| Crystal | Space group | System | Method | Remark | Volume per atom [Å^3/atom] | measured |
|---|---|---|---|---|---|---|
| Ca2ScO3F | P4/nmm | - | MS-PBEl | - | 14 | - |
| BaCo6As2 | P4/mmm | +1.6% biaxial strain in the (001) plane | GGA-PBEsol | - | 15 | - |
| VPt7 | Fm-3m | 8 GPa | CHGNet 0.3.0 (machine-learned potential) | - | 15 | - |
| ordered Mg0.5Hg0.5S | Cm | under biaxial strain of -2% in the (001) plane | PET-OMat-S (machine-learned potential) | - | 25 | - |
| Mo3Ag | Pm-3n | - | GGA-PBEsol | - | 15 | - |
| Fe4Pt3Ni2 | C2/m | - | GGA-PBEsol | - | 13 | - |
| Ca2Au4Zn3Ga | P-4m2 | -4.5% [110] uniaxial strain | r²SCAN | - | 20 | - |
| Zr3NbCN2 | Imm2 | - | PET-OMat-S (machine-learned potential) | - | 14 | - |
| MoS2 | R-3m | - | r2SCAN+rVV10 | - | 20 | MoS2 (R3m): volume = 17.73 Å³/atom (diffraction) |
| CrRhF6 | P-31c | - | r²SCAN | - | 11 | - |
| Hf5C4O | R-3m | - | r²SCAN | - | 12 | - |
| C12H8N2Te4 | P-1 | - | r2SCAN+D3(BJ)-ATM | - | 13 | - |
| ordered In0.25Al0.75N | R3m | - | r²SCAN | - | 12 | - |
| AgCuHgGeS4 | I-4 | -2% uniaxial strain along [100] | GGA-PBEsol | - | 21 | - |
| CoAu2In2 | P3m1 | - | OFR2 | - | 19 | - |
| C28H18P6 | P-1 | - | HSE06+D3 | - | 13 | - |
| Cu5CoPd3Pt | Pmm2 | - | r²SCAN | - | 13 | - |
| SrWF6 | C2/m | - | PET-MAD-S 1.6 (machine-learned potential) | doubtful: it relaxed to a cell whose proportions differ from the given one's by over 8% | 14 | - |
| As2SO2 | C2 | +3% biaxial strain in the (001) plane | rev-vdW-DF2 | - | 20 | - |
| NiAu5 | P2/m | - | EAM (force field) | - | 16 | - |
| NaAlTe2 | I-42d | - | PET-OMat-S (machine-learned potential) | doubtful: it relaxed to a cell whose proportions differ from the given one's by over 8% | 35 | - |
| PtS | P42/mmc | +1.5% biaxial strain in the (001) plane | GGA-PBEsol | - | 19 | unstrained PtS (P42/mmc): volume = 18.36 Å³/atom (diffraction) |
| Pb3Cd2S5 | I4/mmm | - | r²SCAN | - | 24 | - |
| Co2Pt2Ni3Al7 | P4/mmm | - | r2SCAN+rVV10 | - | 12 | - |
| Ge6SSeTe4 | Cm | - | DFT-LDA | - | 27 | - |
| wurtzite ZnS | P63mc | - | DFT-LDA | - | 19 | volume = 19.81 Å³/atom (diffraction) |
| MoAu5 | P-62m | under biaxial strain of +1% in the (0001) plane | HSE | doubtful: the run may have ended in a false, metastable or unconverged electronic or spin state | 17 | - |
| ordered Tl2Cd0.5Hg0.5Te2 | P2/m | - | r²SCAN | doubtful: it relaxed to a cell whose proportions differ from the given one's by over 8% | 37 | - |
| RuGa | Immm | - | optB88-vdW | - | 15 | RuGa (Pm-3m): volume = 13.64 Å³/atom (diffraction) |
| VHf2SeS5 | Cm | 1 GPa | r2SCAN+rVV10 | - | 21 | - |
| GeSe | I4/mmm | - | rev-vdW-DF2 | - | 24 | GeSe (Pnma): volume = 22.91 Å³/atom (diffraction) |
| Ta2Co3Ag2 | R3m | - | MACE-MPA-0 (machine-learned potential) | - | 15 | - |